formula & space group & system & expt. & functional & remark & result \\
\hline
TaVN$_{2}$ (tantalum vanadium nitride) & Cm & - & - & DFT (r2SCAN) & - & volume 12 Å3/atom \\
tetragonal STO & I4/mcm & [110]–[001] shear strain: +1.5% & - & DFT (PBEsol) & - & average nearest-neighbour interatomic distance 2.082 Å; shortest Sr–neighbor distance in the first coordination shell 2.604 Å; longest Sr bond length in the first coordination shell 2.950 Å \\
silver indium telluride & R3m & - & AgInTe2 (I-42d): formation enthalpy = -115 kJ/mol (at 298 K, by electromotive force measurements) & vdW-DF-cx & - & heat of formation -0.1 eV per atom \\
Rb$_{2}$CoF$_{5}$ (rubidium cobalt fluoride) & C2/m & - & - & PBE+U & - & net magnetization 0.0 μB per atom \\
ScYGaN$_{3}$ (scandium yttrium gallium nitride) & C2/c & - & - & DFT (PBE) & doubtful & one-third of the trace of the high-frequency dielectric tensor 10.63 \\
Mg$_{5}$ZnO$_{6}$ (magnesium zinc oxide) & Cmmm & - & - & HSE06@PBE & - & theoretical E$_{g}$ 4.7 eV \\
ordered InSe$_{0.5}$S$_{0.5}$ & R3m & -1.5% uniaxial strain parallel to [0001] & - & HSE06@PBE & - & theoretical E$_{g}$ 1.0 eV \\
intermetallic Ti$_{2}$TaWCo$_{8}$ & R3m & +2% (0001) biaxial strain, out-of-plane dimension fixed & - & DFT (PBE) & - & net magnetization 0.3 μB per atom \\
Ba$_{2}$ScNbO$_{6}$ (barium scandium niobium oxide) & P4/mmm & +3% axial strain along [110] at fixed cross-section & - & DFT (r2SCAN) & - & average nearest-neighbour interatomic distance 2.192 Å; shortest Sc–neighbor distance in the first coordination shell 2.089 Å; longest Sc bond length in the first coordination shell 2.217 Å \\
In$_{3}$BSb$_{4}$ & Pm & - & - & PET-OMat-S (machine-learned potential) & without LO-TO splitting & highest-frequency Γ mode without LO–TO splitting 495 cm^-1 \\
Sb$_{2}$SeTe$_{2}$ & - & two-dimensional crystal, +2.25% in-plane biaxial strain & - & DFT (PBEsol) & - & average nearest-neighbour interatomic distance 2.956 Å; height difference Δz between the highest and lowest atoms 7.057 Å; shortest Se–neighbor distance in the first coordination shell 2.824 Å; longest Se bond length in the first coordination shell 2.824 Å \\
rubidium cadmium fluoride & Pm-3m & biaxially strained by -1.5% in the (110) plane & - & RPBE & - & electron effective mass m* 0.45 m₀ \\
SnSSe & - & two-dimensional crystal & - & HSE03 & - & ionization potential 6.6 eV \\
ordered PtGe$_{0.125}$Si$_{0.875}$ & Pm & [100]–[001] shear strain: +4.5% & - & DFT (r2SCAN) & - & mean density of states in a window of roughly ±0.4 eV centred on E$_{F}$ 0.240 states/eV per atom \\
BaCaF4 & P4/mmm & +2% biaxial strain in the (001) plane & - & DFT (r2SCAN) & - & volume 17 Å3/atom \\
MgZnSn$_{2}$O$_{6}$ (magnesium zinc tin oxide) & R3 & - & - & DFT (PBE) & - & heat of formation -1.8 eV per atom \\
Pb$_{3}$Zr$_{2}$TiO$_{9}$ (lead zirconium titanium oxide) & Cm & +1.5% uniaxial strain parallel to [001] & - & DFT (PBE) & - & longest Zr bond length in the first coordination shell 2.293 Å; average Poisson strain -0.428 % \\
RbIn2FeF10 & Pmma & - & - & PBE+U & - & maximum site-projected spin moment 4.430 Bohr magnetons \\
BiRuO3 & R3c & +3% biaxial strain in the (0001) plane & - & DFT (PBEsol) & - & ε$_{zz}$ (z normal to the (0001) plane) -2.897 % \\
PtHgIn & P3m1 & -3.6% biaxial strain in the (0001) plane, other dimensions held & - & WC & - & mean density of states in a window of roughly ±0.2 eV centred on E$_{F}$ 0.385 states/eV per atom \\
ZrPtS$_{4}$ (zirconium platinum sulfide) & - & two-dimensional crystal, uniaxial strain ε$_{yy}$ = -1%, y in-plane and ⊥ shortest lattice vector & - & DFT (PBEsol) & - & in-plane transverse strain 0.128 % \\
ordered Cd$_{0.5}$Hg$_{0.5}$S & P-4m2 & biaxially strained by -0.75% in the (001) plane & - & MACE-MPA-0 (machine-learned potential) & - & ΔE vs. the undeformed cell 0.352 meV per atom; mean in-plane stress (negative in compression) -0.282 GPa \\
Ge$_{5}$Si & P-3m1 & -3% (0001) biaxial strain, out-of-plane dimension fixed & - & Tersoff (force field) & - & minimum optical phonon frequency ω$_{min}$ at the Γ point (imaginary modes negative) 56.22 cm^-1 \\
Ba$_{4}$AlFeNb$_{2}$O$_{12}$ & Amm2 & +4.5% uniaxial strain parallel to [010] & - & DFT (PBE) & - & unit cell dimension a 8.132 Å; cell parameter along the b axis 8.445 Å; length of lattice vector c 8.027 Å; mass per unit volume 6.084 g/cm3; average nearest-neighbour interatomic distance 2.140 Å; shortest Ba–neighbor distance in the first coordination shell 2.733 Å \\